[DFT-r2SCAN] Al3Ni2CoZr2Hf (space group Amm2), -2% biaxial strain in the (001) plane: longest distance from Al to its first shell of neighbours = 2.996 Å, strain normal to the (001) plane = 2.087 %
[PET-OMat-S (machine-learned potential)] Cd2MgTe3 (space group Cm), Imm2 order: volume = 36 Å³ per atom
[BEEF-vdW] IrMnO4 (space group P21), on the lattice of MnCoO4: density of states within about 0.4 eV of the Fermi level = 0.508 states/eV per atom, spin polarisation near the Fermi level = 6.96 %, largest spin moment on one atom = 2.730 μB
[DFT-HSE06] chalcopyrite CuBS2, -0.8% biaxial strain in the (100) plane: computed band gap = 2.7 eV [observed: unstrained CuBS2 (I-42d): band gap 3.61 eV (powder, UV-Vis diffuse reflectance)]
[DFT-PBEsol] KGaGeO4 (space group I-4), -3% uniaxial strain along [110], other dimensions held: energy relative to the unstrained cell = 4.594 meV/atom, uniaxial stress, positive in tension = -2.742 GPa
[vdW-DF-cx] Au7PtPd (space group P-31m) (remark: doubtful: it includes the strain energy of another functional's geometry): formation energy = 0.0 eV per atom
[DFT-HSE06] Si4CSn3 (space group Pmm2), -1% biaxial strain in the (001) plane: density of states within about 0.2 eV of the Fermi level = 0.053 states/eV per atom
[DFT (LDA)] Heusler InFeCo2 (space group Fm-3m): net magnetic moment = 1.3 μB per atom
[DFT-PBEsol] Sn3Pd4Hf (space group R-3m): density of states within about 0.2 eV of the Fermi level = 0.436 states/eV per atom
[DFT-PBEsol] V2MoAl (space group P42/mmc), -1.5% uniaxial strain along [110]: volume = 14 Å³ per atom
[DFT-PBEsol] VNb2SiGe5 (space group C2): computed band gap = 0.0 eV
[DFT-HSE06] Zr4CoN5 (space group I4/m), spins ferromagnetic: volume = 12 Å³ per atom